Crystal & Symmetry & System & Functional & Remark & Result & expt. \\
\hline
triclinic Sr$_{16}$HgZn$_7$P$_{16}$ & No. 1 & - & HSEsol & - & V/N 24.8 Å3/atom & - \\
monoclinic AlNbO$_4$ & No. 12 & (001) face & DFT (r2SCAN) & on (001), C next to Al, H to O & energy of side-by-side CH$_4$ dissociation products with the DFT functional chosen for the trial 0.96 eV & - \\
perovskite MnVO3 & Pnma & (100) surface & r2SCAN+U & with the H2O split & energy of adsorption of H$_2$O at a metal or metalloid ion site -1.46 eV; relative energy of adsorption ΔE$_{ad}$(CO) − ΔE$_{ad}$(H$_2$O) at a surface metal or metalloid ion 1.00 eV & - \\
CdSb-type ZnAs & - & - & DFT (r2SCAN) & - & ρ$_{calc}$ 6.00 g/cm3; signed distance to the hull of all other phases (positive above) 23 meV atom⁻¹; energy of cohesion 2.37 eV per atom & - \\
orthorhombic VRe$_2$O$_9$ & No. 36 & - & hybrid DFT (HSE06) & - & computed minimum vertical gap between the valence and conduction bands 3.22 eV & - \\
TbPt2Al & P6_3/mmc & neutral vacancy on the platinum sublattice (V_Pt) & DFT (r2SCAN) & 4f moments left out & change in net spin moment caused by a single vacancy 0.00 Bohr magnetons & - \\
monoclinic BaTeO$_3$ & No. 11 & - & hybrid DFT (HSE06) & - & V/N 18.9 Å3/atom & volume = 18.76 Å³/atom (diffraction) \\
rhombohedral Pd$_2$Ag$_3$ & No. 166 & - & DFT (r2SCAN) & - & V/N 16.2 Å3/atom & - \\
monoclinic Nd$_2$IrCu & No. 11 & - & DFT (r2SCAN) & 4f moments left out & magnetic moment 0.00 μ_B/atom & - \\
orthorhombic K$_2$Zn$_5$As$_4$ & No. 63 & (100) face & r2SCAN+rVV10 & - & VBM depth below vacuum 2.95 eV & - \\
tetragonal WNi$_8$ & No. 139 & - & DFT (r2SCAN) & - & V/N 10.9 Å3/atom & - \\
monoclinic Ca$_2$Ge$_3$O$_8$ & No. 12 & ion: H, by: interstitial, directions: 1 & r2SCAN (on a learned potential's structures, which DFT didn't relax again where its forces were small, with any size correction from that potential's own relaxations) & - & interstitial H migration barrier along the lowest-energy path 0.82 eV & - \\
orthorhombic Ag$_2$SiSe$_3$ & No. 36 & bismuth replacing selenium & r2SCAN+rVV10, against HSE06's band edges & - & donor ionization energy 1.17 eV; acceptor energy level E$_A$ measured from the top of the valence band 0.99 eV; distance of the deepest charge transition level from the closer band edge 0.50 eV; defect emission peak energy 0.68 eV; classical capture barrier 0.38 eV & - \\
orthorhombic GdNiGa$_2$ & No. 65 & - & DFT (r2SCAN) & - & K$_0$ 102 GPa & - \\
HfIrCu & Imma & - & DFT (r2SCAN) & - & heat of formation -0.58 eV per atom & - \\
perovskite CaTcO$_3$ & - & bands: r2scan, kelvin: 1100 & r2SCAN+DMFT on the frontier bands at 1100 K, paramagnetic & - & PM-phase bandgap E$_g$ with the frontier bands treated in DMFT 1.5 eV; paramagnetic-state persistent on-site moment (one Cartesian component) from dynamical mean-field theory on the frontier bands 2.9 Bohr magnetons & - \\